Simulation summary

* BCT-ZnO: LDA+U (remark: without LO-TO splitting) ω_max(Γ) 618 cm⁻¹; vs measured: ZnO (P63mc): highest zone-centre phonon = 552 cm⁻¹ (the silent B1 mode, at 10 K, by inelastic neutron scattering, on a single crystal)
* CaCu2GeTe4 [I-42m], -2.4% (100) biaxial strain: DFT-LDA ΔE vs. the undeformed cell 2.999 meV/atom, direction-averaged in-plane stress σip (positive for tension) -0.689 GPa
* Al3IrRh2 [P4/mmm]: DFT (PBEsol) near-Fermi-level density of states (DOS, window half-width ≈ 0.2 eV) 0.277 states/eV per atom, Hill shear modulus 112.7 GPa, polycrystalline Young's modulus (Hill) 289.5 GPa, C11 353.8 GPa, C12 158.7 GPa, C13 160.6 GPa
* L12 AlNi3, +0.8% (001) biaxial strain: r2SCAN+rVV10 average volume per atom 10.9 Å³/atom